Computed values

compound, symmetry, case, measured, functional, remark, result
CaAl₂Si₂, "P6₃/mmc, hexagonal", -, -, MS0, -, DOS within ~0.2 eV of E_F 0.121 states/eV per atom
Nb₂GaC MAX phase, -, +0.75% equibiaxial strain in (0001), -, LDA, -, DOS within ~0.2 eV of E_F 0.446 states/eV per atom
NbW, "Fd3̄m, cubic", -, -, HSEsol, -, DOS within ~0.2 eV of E_F 0.633 states/eV per atom; average Fermi velocity 7.660 10⁵ m/s
CoNiCu₄, "P4/mmm, tetragonal", -, -, PBEsol, -, DOS within ~0.2 eV of E_F 0.726 states/eV per atom; spin polarisation near the Fermi level -34.97 %; maximum spin magnetic moment on a single atom 1.647 μ_B
Ti4Co3Cu, Pmmm, +4.5% shear strain between [100] and [010], -, MVS, -, DOS within ~0.2 eV of E_F 0.684 states/eV per atom; spin polarisation near the Fermi level 54.61 %; maximum spin magnetic moment on a single atom 1.400 μ_B
CaZnSi, I41md, -, -, N12, -, DOS within ~0.2 eV of E_F 0.484 states/eV per atom
SrAg₂P, "I4̄m2, tetragonal", -, -, r2SCAN, -, DOS within ~0.2 eV of E_F 0.535 states/eV per atom; average Fermi velocity 3.723 10⁵ m/s; direction-averaged ω_p 3.161 eV; basal-plane Drude plasma energy ħω_p 2.755 eV; intraband plasma frequency ω_p (E ∥ c) 3.847 eV; (ρλ)_avg over directions 20.24 10⁻¹⁶ Ω m²
PdPtAgAl, I4/mmm, -, -, LDA, -, DOS within ~0.2 eV of E_F 0.271 states/eV per atom
HfTaSi, "P4/nmm, tetragonal", -, -, TM, -, DOS within ~0.2 eV of E_F 0.403 states/eV per atom
Ca₂PtAu, "Fm3̄m, cubic", -, -, LDA, -, DOS within ~0.2 eV of E_F 0.454 states/eV per atom; average Fermi velocity 7.179 10⁵ m/s
BaMnGe, P4/nmm, -2% biaxial strain in the (100) plane, "unstrained BaMnGe (P4/nmm): ordered moment = 3.7 μB (for Mn, by neutron diffraction)", LDA, -, DOS within ~0.2 eV of E_F 1.201 states/eV per atom; spin polarisation near the Fermi level -38.80 %; maximum spin magnetic moment on a single atom 3.089 μ_B
SbTe5, P2/m, "+3% biaxial strain in the (001) plane, other dimensions held", -, HSEsol, "doubtful: the k-mesh, or the interpolation on it, may be too coarse", DOS within ~0.2 eV of E_F 0.356 states/eV per atom
AgYZn₄, "P6/mmm, hexagonal", -, -, PBEsol, -, DOS within ~0.2 eV of E_F 0.440 states/eV per atom; isotropic shear modulus μ (Hill approximation) 38.83 GPa; Hill Young's modulus E_H 101.7 GPa; elastic modulus C11 164.4 GPa; elastic modulus C12 62.54 GPa; elastic modulus C13 60.59 GPa
Ca2La4Sn2ON, I4/mmm, -, -, MS0, -, DOS within ~0.2 eV of E_F 0.612 states/eV per atom
Sr₂Rh₂GeSi, "P4mm, tetragonal", -, -, OFR2, -, DOS within ~0.2 eV of E_F 0.525 states/eV per atom
CdNbAu2, P4/mmm, -, -, vdW-DF-C09, -, DOS within ~0.2 eV of E_F 0.616 states/eV per atom; average Fermi velocity 6.084 10⁵ m/s
Zr2RuIn, P4/mmm, on the lattice of Zr2FeIn, -, r2SCAN, doubtful: it relaxed to a cell whose proportions differ from the given one's by over 8%, DOS within ~0.2 eV of E_F 0.924 states/eV per atom; average Fermi velocity 2.829 10⁵ m/s
Ta₃Ni, "P4/mmm, tetragonal", -, -, HSE06, doubtful, DOS within ~0.2 eV of E_F 0.754 states/eV per atom; average Fermi velocity 3.484 10⁵ m/s
Rb2PdAuF6, Fm-3m, -, -, BLYP, "doubtful: a missing or small moment may come from starting with too little spin, or none", DOS within ~0.2 eV of E_F 0.305 states/eV per atom
MnGa₂O₄, "P3̄m1, trigonal", -, "MnGa2O4 (cubic, Fd-3m): ordered moment = 3.6 μB (for Mn, 4.2 K)", vdW-DF2, not the ground state, DOS within ~0.2 eV of E_F 0.282 states/eV per atom; spin polarisation near the Fermi level 82.15 %; maximum spin magnetic moment on a single atom 4.318 μ_B
Ti₂Si₂TeSe, "P4mm, tetragonal", -, -, PBEsol, -, DOS within ~0.2 eV of E_F 0.206 states/eV per atom; isotropic shear modulus μ (Hill approximation) 62.95 GPa; Hill Young's modulus E_H 150.9 GPa; elastic modulus C11 231.3 GPa; elastic modulus C12 71.75 GPa; elastic modulus C13 59.84 GPa
PtSi₄C₄Sn, "P3m1, trigonal", +1% equibiaxial strain in (112̄0), -, MS2, -, DOS within ~0.2 eV of E_F 0.153 states/eV per atom
RuRh₄Al₅, "P4/mmm, tetragonal", -, -, HSE06, -, DOS within ~0.2 eV of E_F 0.156 states/eV per atom; isotropic shear modulus μ (Hill approximation) 128.2 GPa; Hill Young's modulus E_H 321.8 GPa; elastic modulus C11 398.9 GPa; elastic modulus C12 135.9 GPa; elastic modulus C13 122.8 GPa
beta-Nb₂N, -, -, -, r2SCAN, -, DOS within ~0.2 eV of E_F 0.373 states/eV per atom
Sn₄Si₃C, "P3m1, trigonal", "+2.25% (0001) biaxial strain, out-of-plane dimension fixed", -, r2SCAN, -, DOS within ~0.2 eV of E_F 0.086 states/eV per atom; strain energy per atom 12.43 meV per atom; mean biaxial stress (tension positive) 3.452 GPa
NiAuCu₂, "R3m, rhombohedral", -, -, PBEsol, -, DOS within ~0.2 eV of E_F 0.582 states/eV per atom; average Fermi velocity 5.032 10⁵ m/s; spin polarisation near the Fermi level -18.42 %; maximum spin magnetic moment on a single atom 0.203 μ_B
Sc3PdGa5, P-62m, -, -, WC, -, DOS within ~0.2 eV of E_F 0.276 states/eV per atom
TiAuAl, Immm, -, -, HSE06, -, DOS within ~0.2 eV of E_F 0.606 states/eV per atom
Au₂CdGeTe₄, "I4̄2m, tetragonal", -, -, r2SCAN, -, DOS within ~0.2 eV of E_F 0.071 states/eV per atom
Ag2In, Pmmn, -, -, HSE06, -, DOS within ~0.2 eV of E_F 0.247 states/eV per atom
Zr₂AgAl, "P4/mmm, tetragonal", +0.5% strain applied along the [110] axis, -, r2SCAN, "doubtful: the average over energy may be far from the value at the Fermi level itself, and can even change the other way", DOS within ~0.2 eV of E_F 0.803 states/eV per atom
HfZrMoCo, "P4mm, tetragonal", -, -, MS-B86bl, -, DOS within ~0.2 eV of E_F 0.862 states/eV per atom; average Fermi velocity 3.770 10⁵ m/s; spin polarisation near the Fermi level -3.03 %; maximum spin magnetic moment on a single atom 1.136 μ_B